| Compound | Space group | Case | Functional | Result | observed |
|---|---|---|---|---|---|
| Hf$_{5}$C$_{2}$N$_{3}$ | R$\bar{3}$m | - | DFT-r2SCAN | volume 11.9 Å³ per atom | - |
| MgZn$_{3}$O$_{4}$ | Cm | -1.2% biaxial strain in the (100) plane | HSE06@PBE | calculated smallest direct gap 3.126 eV | MgZn3O4 (alloy, P63mc): band gap = 3.83 eV (film, optical absorption) |